Computed values

PBE gives delafossite CuInO₂ a computed widest band gap in the vicinity of the Fermi level of 0.266 eV and a computed highest occupied to lowest unoccupied eigenvalue gap of 0.266 eV. PBE gives Si₄GeC₃ (P4̄3m) a volume per atom of 12.9 Å^3/atom. PBEsol gives Zr substituting for Lu in LuYAl2O6 (Imm2) (1 in 4) a total spin magnetic moment of the cell of 0.999 μ_B and a largest local magnetic moment (spin contribution) of 0.594 μ_B. PBEsol gives the neutral point defect V_Al in CsCl-type RuAl (32-atom supercell, Ru-rich conditions) a defect formation enthalpy ΔHf of 3.29 eV. HSE06 predicts that ordered Ga₀.₈Al₀.₂P₀.₂As₀.₈ (I4̄m2) has a computed minimum direct band gap of 1.860 eV. PBE predicts that ordered Cd₀.₂₅Zn₀.₇₅S₀.₅Se₀.₅ (P3m1) has a second-order elastic constant C13 of 35.21 GPa, a second-order elastic constant C33 of 113.2 GPa and a second-order elastic constant C44 of 20.55 GPa. r2SCAN gives Hf₅GeN₈ (R3̄m) an orientationally averaged effective hole mass (harmonic average) of 0.626 m_0 and an E_mix (ref. Ge₃N₄ and Hf₃N₄, both Fd3̄m) of 107.8 meV atom⁻¹. HSE06@PBE gives ordered Cs₃OI₀.₅Cl₀.₅ (P6̄m2) a computed minimum direct band gap of 3.122 eV. PBEsol gives C substituting for N (next to 4 Nb and 2 Ta) in Ta2NbN3 (Amm2) (1 in 15) a substitution energy E_sub of 1.94 eV. LDA predicts that the (11-20) surface of Pb3S2Se (P-3m1) (8.6 Å film) has an IP of 4.94 eV. LDA gives the neutral point defect Hᵢ in ordered Ge₂.₅Si₀.₅N₄ (Pm) (28-atom supercell, referenced to the pure elements) (remark: doubtful: it includes the strain energy of another functional's geometry) a defect formation enthalpy ΔHf of 1.59 eV. WC gives the neutral point defect V_Ta in ordered LiTa₀.₅Nb₀.₅O₃ (R3) (supercell of 40 atoms) a total spin magnetic moment of the cell of 5 μ_B and a largest local magnetic moment (spin contribution) of 0.997 μ_B. PBE predicts that a (001)-oriented surface of PtNi₂ (Immm) (film thickness 11.6 Å) has a vacuum work function of 4.00 eV. r2SCAN gives the point defect Sb_Si (10-fold site) in PdCuSi₂Ge₂ (R3m) (1 out of 8) a substitution energy E_sub of 0.29 eV. PBE+rVV10L predicts that a 2D form of BiSbS₃ (C2/m) (1-layer) has an IP of 6.16 eV. HSE06 gives a (110)-oriented film of InSb (thickness ≈ 9 Å, P substituted for the outermost Sb) a conduction band minimum below the vacuum level of 4.26 eV. rev-vdW-DF2 predicts that a 2D form of InCr₃O₄Cl₄ (Fmm2) (2 layers thick) (remark: doubtful) has an IP of 5.52 eV. PBEsol+D3(BJ) gives a 2D form of InAlS₃ (Cm) (1-layer) (remark: doubtful) a conduction band minimum below the vacuum level of 5.21 eV. PBEsol gives ordered Mg₀.₅Zn₀.₅GeO₃ (R3) an orientationally averaged effective hole mass (harmonic average) of 2.215 m_0. vdW-DF-cx predicts that the point defect Ga_Cd (site 2 of 4) in Mg₂Cd₄Se₃Te₃ (P3m1) (1 out of 12) (remark: doubtful: the moment doesn't fit the electron count, so bands are partly filled on this k-mesh) has a computed highest occupied to lowest unoccupied eigenvalue gap of 0.000 eV. GFN1-xTB (tight binding) predicts that Si (C2/m) has a volume per atom of 22.9 Å^3/atom. In the lab, Si (Fd-3m) shows a volume of 20.02 Å³/atom (diffraction). SCAN gives the neutral point defect V_Nb in NbPO₅ (P4/nmm) (supercell of 28 atoms) a total spin magnetic moment of the cell of 5 μ_B and a largest local magnetic moment (spin contribution) of 1.037 μ_B. PBE predicts that ZrCuSiAs (P4/nmm) (remark: doubtful: it includes the strain energy of another functional's geometry) has a ΔHf of -0.62 eV/atom. PBE predicts that the (100) surface of InGaAl2N4 (I-4) (4.6 Å film) has a surface energy σ of 2.17 J/m2.